Simulation summary

At the PBEsol level, Pb₂MnFeO₆ in P4/mmm shows a volume per atom of 11 Å³ per atom.
At the PET-OMat-S (machine-learned potential) level, Fe₃CoB₄ in Pm ((001) in-plane biaxial strain of -1.5%) shows a volume per atom of 8 Å³ per atom.
At the SevenNet-0+D3(BJ) (machine-learned potential) level, HfPtSe₄ in P2/m ((100) in-plane biaxial strain of -1.2%) shows a volume per atom of 21 Å³ per atom.
At the PBEsol level, NaLaHfSnO₆ in I-4 (+0.8% strain applied along the [110] axis) shows a volume per atom of 13 Å³ per atom.
According to PET-OMat-S (machine-learned potential), TaNbO5 in Pmn21 (-3% biaxial strain in the (001) plane) has a volume per atom of 14 Å³ per atom.
At the PBE+D3(BJ) level, IrTe₂ in P-3m1 (+2.25% strain applied along the [11-20] axis) shows a volume per atom of 24 Å³ per atom. Experiment gives unstrained IrTe2 (C2) a volume of 23.77 Å³/atom (100 K, diffraction).
According to PBEsol, InAlPSb in Pmm2 (-3% uniaxial strain along [001]) has a volume per atom of 27 Å³ per atom.
At the MACE-MPA-0 (machine-learned potential) level, HfZrSi2O8 in I-4m2 (+1% biaxial strain in the (110) plane) shows a volume per atom of 11 Å³ per atom.
According to LDA, Sc₂O₂Se in I4/mmm has a volume per atom of 14 Å³ per atom.
According to PBEsol, SrZr3O6 in R32 has a volume per atom of 13 Å³ per atom.
According to PBE+U, Na₂VGeO₅ in P4/nmm has a volume per atom of 13 Å³ per atom.
According to revTPSS, InScB₂S₆ in R-3 has a volume per atom of 19 Å³ per atom.